In experiments on Fe3Si (Fm-3m), the saturation moment per atom is 1.27 μB (D0_3, 6.5 K, bulk, prepared at 800 C). gupeiite (Fe<sub>3</sub>Si) was studied in DFT-PBE, where its magnetic moment per atom equals 1.26 Bohr magnetons per atom.
VSnS<sub>4</sub> (P-3m1) (ε_[1-100] = -0.5%, uniaxial) was studied in optB88-vdW, where its magnetic moment per atom equals 0.17 Bohr magnetons per atom.
Ta<sub>2</sub>CrC<sub>3</sub> (Immm) ((001) in-plane biaxial strain of -2%) was studied in DFT-PBEsol, where its magnetic moment per atom equals 0.33 Bohr magnetons per atom.
Experimentally, unstrained FeB (beta-FeB type, Pnma) has a saturation moment per atom of 0.55 μB (4 K, magnetometry). FeB (Pnma) (ε_[100] = -1.5%, uniaxial) was studied in DFT-PBEsol, where its magnetic moment per atom equals 0.54 Bohr magnetons per atom.
Within WC, V<sub>6</sub>O<sub>7</sub>F<sub>5</sub> (Amm2) (Amm2-type order, 60% pairs of dissimilar atoms) is found to have a magnetic moment per atom of 0.61 Bohr magnetons per atom.
FePt<sub>2</sub>Ni (P4/mmm) was studied in LAK, where its magnetic moment per atom equals 1.31 Bohr magnetons per atom.
When BaFeO3 (cubic perovskite, Pm-3m) is measured, the saturation moment per atom is 0.7 μB (powder, in a saturating field, magnetisation). BaFeO<sub>3</sub> (Pm-3m) (opposite spins on successive (001) layers) was studied in DFT-PBEsol, where its magnetic moment per atom equals 0.00 Bohr magnetons per atom.
Co<sub>2</sub>NiSi<sub>2</sub> (P-4c2) was studied in DFT-PBE, where its magnetic moment per atom equals 0.15 Bohr magnetons per atom.